Zn$_3$CdS$_4$ in Amm2 by DFT-HSE06 -> volume 22.4 Å³ per atom
ZrTaSi in I4/mmm by HSE12 -> volume 18.0 Å³ per atom
LaY$_3$Sb$_2$Se$_2$ in Pm by r²SCAN+SOC -> volume 28.1 Å³ per atom
Sr$_2$AuP in Fm$\bar{3}$m by rMS-RPBEl -> volume 27.4 Å³ per atom
CrCu4 in C2/m by DFT-r2SCAN -> volume 11.4 Å³ per atom
Cs$_3$KSe$_2$ in P$\bar{4}$m2 by DFT-r2SCAN -> volume 47.5 Å³ per atom
Cu2HgSnSTe3 in Cm by SG4 -> volume 27.0 Å³ per atom
SnSb$_2$O$_6$ in C2/c by DFT (LDA) -> volume 12.6 Å³ per atom
CaAgZn2 in R3m by WC -> volume 20.5 Å³ per atom
CuBi$_2$F$_8$ in C2/m by DFT-HSE06 -> volume 14.5 Å³ per atom
SbSeI in P3m1 by PET-OMAD-S+D3(BJ) (machine-learned potential) -> volume 29.6 Å³ per atom; vs experimental value: SbSeI (Pnma): volume = 31.15 Å³/atom (diffraction)
Al3GaTe2SeS in Cm by rVV10 -> volume 28.3 Å³ per atom
Cu$_2$HgPbTe$_4$ in I$\bar{4}$2m by PET-OMAD-S (machine-learned potential) -> volume 30.4 Å³ per atom
InAlNSb in P222$_1$ by DFT-r2SCAN (remark: doubtful: it relaxed to a cell whose proportions differ from the given one's by over 8%) -> volume 20.8 Å³ per atom
Mg$_3$PtPd$_2$ in P4/mmm by MACE-MPA-0 (machine-learned potential) (remark: doubtful: it relaxed to a cell whose proportions differ from the given one's by over 8%) -> volume 16.0 Å³ per atom
HfTaSi$_2$C$_4$ in P3m1 by DFT-PBEsol -> volume 12.6 Å³ per atom